First-principles data

## SrCaC2O6 in Pmc21
HSE06@PBE results
calculated widest gap near the Fermi level: 6.746 eV
calculated gap between filled and empty levels: 6.746 eV

## TiSnS4 in P-3m1, neutral Sn vacancy, 24-atom cell
B3LYP results
calculated widest gap near the Fermi level: 1.490 eV
calculated gap between filled and empty levels: 1.490 eV

## alpha-AgAlO₂, neutral Ag monovacancy (V_Ag), 28 atoms/cell
DFT (PBEsol) results
calculated widest gap near the Fermi level: 1.675 eV
calculated gap between filled and empty levels: 0.000 eV
observed: undoped AgAlO2 (R-3m): optical gap 3.6 eV (powder, diffuse reflectance)

## PtSSe, N substituting for S in a sheet, 1 in 12
DFT (PBEsol) results
calculated widest gap near the Fermi level: 0.758 eV
calculated gap between filled and empty levels: 0.000 eV

## Hf1 O4 Zr1 in Pc, neutral O monovacancy (V_O) (site 4 of 4), 24 atoms/cell
PBE0@PBE results
calculated widest gap near the Fermi level: 3.797 eV
calculated gap between filled and empty levels: 2.362 eV

## 3C-SiC in F-43m
PBE+D3 results
calculated widest gap near the Fermi level: 1.417 eV
calculated gap between filled and empty levels: 1.417 eV
observed: band gap 2.2 eV (3C, bulk)

## 4H-CdI₂ in P6₃mc, Te-on-I substitution (Te_I) (site 1 of 2), substitution level 1/16
HSE06 hybrid DFT results
calculated widest gap near the Fermi level: 2.132 eV
calculated gap between filled and empty levels: 0.000 eV
largest spin moment on one atom: 0.378 μB
observed: undoped CdI2 (P63mc): band gap 3.47 eV (an indirect gap, at an unstated temperature, from the absorption edge)

## Ga5 In1 N6 in P3m1
HSE06@PBE results
calculated widest gap near the Fermi level: 1.766 eV
calculated gap between filled and empty levels: 1.766 eV

## Al1 In1 O3 in R32
PBEsol+D3 results
calculated widest gap near the Fermi level: 2.244 eV
calculated gap between filled and empty levels: 2.244 eV

## luzonite AlGa₃As₄, B-on-Ga substitution (B_Ga), substitution level 1/12
HSE06@PBE results
calculated widest gap near the Fermi level: 1.519 eV
calculated gap between filled and empty levels: 1.519 eV
observed: Ga0.75Al0.25As (alloy, F-43m): band gap 1.81 eV (film, 300 K, direct, reflectivity)

## C6 Ge1 Si5 in P3m1, neutral antisite C on the Ge sublattice (C_Ge), 48 atoms/cell
HSE06@PBE results
calculated widest gap near the Fermi level: 2.301 eV
calculated gap between filled and empty levels: 2.301 eV

## layered perovskite K₂MnF₄, neutral H in an interstitial position (Hᵢ), 28 atoms/cell
WC results
calculated widest gap near the Fermi level: 0.615 eV
calculated gap between filled and empty levels: 0.342 eV

## In1 N6 Sc5 in Cmmm, S-on-N substitution (S_N) (site 3 of 4), substitution level 1/12
WC results
calculated widest gap near the Fermi level: 0.360 eV
calculated gap between filled and empty levels: 0.000 eV

## S2 W1, P-on-S substitution (P_S) in a sheet, substitution level 1/24
RPBE results
calculated widest gap near the Fermi level: 1.715 eV
calculated gap between filled and empty levels: 0.000 eV

## Ba1 Hf3 O9 Sr2 in P4/mmm, neutral Sr monovacancy (V_Sr), 30 atoms/cell
DFT-LDA results
remark: doubtful: the moment doesn't fit the electron count, so bands are partly filled on this k-mesh
calculated widest gap near the Fermi level: 3.650 eV
calculated gap between filled and empty levels: 0.000 eV

## half-Heusler TiCoSb in F-43m, neutral F in an interstitial position (Fᵢ), 24 atoms/cell
DFT (PBE) results
calculated widest gap near the Fermi level: 0.223 eV
calculated gap between filled and empty levels: 0.223 eV